AlCuIr in F4̄3m
functional: PET-OMat-S (machine-learned potential)
formation energy: 0.00 eV/atom

As₆Ga₅In in P3m1
functional: LDA
remark: doubtful: it includes the strain energy of another functional's geometry
formation energy: -0.30 eV/atom

GeNi₃PtSi₃ in Pm, +2% isotropic strain within the (001) plane
functional: PBEsol
maximum first-shell bond length around nickel: 2.835 Å
(001) out-of-plane strain: -2.000 %

alpha-quartz O₂Si in P3₂21, -1% isotropic strain within the (0001) plane
functional: PBEsol
remark: without LO-TO splitting
highest Γ-point phonon frequency: 1138 cm^-1
experiment: unstrained O2Si (P3221): highest zone-centre phonon 1157 cm⁻¹ (1.5 K, infrared reflectivity fit)

CoNiO₆Ti₂ in R3
functional: HSE03
remark: not the ground state
calculated bandgap energy: 3.29 eV

Au₆KRbS₄ in Cm, under uniaxial strain of -2.25% in the [001] direction
functional: PBE
hole conductivity effective mass (directional harmonic mean): 1.558 m0
ΔE vs. the undeformed cell: 0.262 meV per atom
tension-positive uniaxial stress: -0.126 GPa

orthorhombic MgSiN2 in Pna21, +3% biaxial strain in the (010) plane, other dimensions held
functional: PBEsol
hole conductivity effective mass (directional harmonic mean): 1.450 m0
direction-averaged in-plane stress σip (positive for tension): 10.71 GPa

InBP2 in R3m
functional: LDA
mean atomic volume: 17.6 Å³ per atom

Co₇Ni in Pmm2, -1.5% isotropic strain within the (001) plane
functional: WC
mean density of states in a window of roughly ±0.2 eV centred on EF: 0.814 states/eV per atom
spin polarisation near the Fermi level: -60.04 %
maximum spin magnetic moment on a single atom: 1.649 μB

Al₃InN₄ in P3m1
functional: RPBE
remark: doubtful: it includes the strain energy of another functional's geometry
formation energy: -0.78 eV/atom

Si₅Sn in I4̄m2, under uniaxial strain of -3.6% in the [100] direction
functional: GFN1-xTB (tight binding)
ΔE vs. the undeformed cell: 10.68 meV per atom
tension-positive uniaxial stress: -4.050 GPa

SeTeW, sheet, +3% in-plane biaxial strain
functional: MACE-MPA-0 (machine-learned potential)
ΔE vs. the undeformed cell: 26.62 meV per atom
avg. in-plane σ2D (tension > 0): 3.988 N/m